Computed values

HfTiNbGa (P4mm) / DFT-HSE06 / mean atomic volume: 18.0 A^3/atom
β-GaS (P63/mmc) / DFT (LDA) / mean atomic volume: 20.5 A^3/atom [experiment: volume = 21.57 Å³/atom (diffraction)]
orthorhombic K2MgH3F (Immm, orthorhombic), at 4.5 gigapascals / DFT-PBEsol / mean atomic volume: 13.6 A^3/atom
CuAu-ordered CuAlSe2 / rMS-RPBEl / mean atomic volume: 22.0 A^3/atom [experiment: CuAlSe2 (I-42d): volume = 21.54 Å³/atom (diffraction)]
cubic KYRuH6 (F-43m, cubic) / DFT-HSE06 / mean atomic volume: 10.7 A^3/atom
triclinic ordered K0.5Rb0.5GaF3 (P1, triclinic) / vdW-DF2 / mean atomic volume: 19.2 A^3/atom
tetragonal CaPdNiP2 (I-4m2, tetragonal) / PET-OMat-S (machine-learned potential) / mean atomic volume: 15.7 A^3/atom
MnNi5Sn2N2 (I4/mmm) / DFT-PBEsol / mean atomic volume: 11.5 A^3/atom
NiAu2Sn2 (P-6m2) / DFT-r2SCAN / mean atomic volume: 19.2 A^3/atom
GaAlAsSb (Pmm2) / DFT-r2SCAN / mean atomic volume: 25.9 A^3/atom
SrPdAg4 (P-6m2) / PET-OMat-S (machine-learned potential) / mean atomic volume: 21.5 A^3/atom
tetragonal CoCuAl (I4mm, tetragonal), uniaxial strain ∥ [110]: -3.6% / BEEF-vdW / mean atomic volume: 12.0 A^3/atom
Hf4ZnGaN2 (P-6m2) / TPSS / mean atomic volume: 15.4 A^3/atom
orthorhombic Ru4NiPdAl4 (Amm2, orthorhombic) / r2SCAN+rVV10 / mean atomic volume: 13.2 A^3/atom
tetragonal CuIn4AlSe8 (P-42m, tetragonal) / r2SCAN+D3(BJ)-ATM / mean atomic volume: 27.0 A^3/atom
trigonal FrAu3S2 (P-3m1, trigonal) / DFT-r2SCAN / mean atomic volume: 30.9 A^3/atom